Computed values

| Crystal | Symmetry | Case | Functional | Remark | Calculated lowest direct band-gap energy E_dir [eV] | measured |
|---|---|---|---|---|---|---|
| tetragonal LiInO2 | - | +1.2% (001) biaxial strain | HSE06@PBE | - | 3.994 | - |
| RbAlO2 | Fd-3m | +2.4% (001) biaxial strain | GW (G0W0 from PBE) | - | 5.554 | - |
| In3GaO6 | R3 | - | HSE06@PBE | - | 2.688 | - |
| Ga2CS | P3m1 | - | GW (G0W0 from PBE) | - | 2.207 | - |
| Na2PtH4 | I4/mmm | - | PBE | - | 2.027 | - |
| H | Cmmm | under +2.25% shear between [010] and [100] | rev-vdW-DF2 | - | 8.667 | unstrained H2 (solid, P63/mmc): optical gap = 11.1 eV (solid hydrogen, absorption edge, approximate) |
| Al4PAs3 | Pmm2 | - | HSE06@PBE | - | 2.073 | - |
| Ga3AlP4 | Pmm2 | - | PBE0@PBE | - | 2.913 | - |
| P-AuBr | - | - | HSE06 | - | 2.209 | - |
| Sb2GeO5 | Cmc2_1 | - | HSE06@PBE | - | 3.464 | - |
| Al2BiSb | P-4m2 | - | HSE06@PBE | - | 0.927 | - |
| SnGeSi2O8 | Pmmm | +2.25% shear strain between [100] and [001] | PBE0@PBE | - | 4.399 | - |
| hexagonal BN | - | -2.4% (0001) biaxial strain | LDA | - | 3.625 | BN (hexagonal (layered), P63/mmc): smallest direct gap = 6.42 eV (film, 300 K, photocurrent excitation spectroscopy) |
| BaSrHf2O6 | P4/mmm | +3% (001) biaxial strain | RPBE | - | 3.858 | - |
| Ge2BiSbTe5 | Cm | -1.5% (001) biaxial strain | HSE06 | - | 0.442 | - |
| NaCl-type AgI | - | - | r2SCAN | - | 3.025 | AgI (wurtzite, P63mc): band gap = 2.8 eV (300 K) |
| PbCdO2 | P4/nmm | - | HSE06@PBE | - | 2.545 | - |
| GeSi2O6 | C222 | at 12 GPa | GW (G0W0 from PBE) | - | 7.910 | - |
| ZnCdGaSc3O8 | R3m | with the lattice vectors of ZnCdGaAl3O8 | PBE0+D3(BJ)-ATM | - | 6.082 | - |
| Pb5SSe4 | I4/mmm | - | HSE06 | - | 0.670 | - |
| MoSnS4 | P-6m2 | - | LDA | doubtful: the gap is so narrow that the bands may be crossed or inverted | 1.137 | - |
| AlB2N3 | R32 | - | LDA | - | 2.159 | - |
| Hf2Sn2S3Se5 | - | sheet | PBE | - | 1.233 | - |
| zincblende BP | F-43m | - | GW (G0W0 from LDA) | - | 4.315 | BP (F-43m): smallest direct gap = 4.25 eV (film, photo- and electroreflectance) |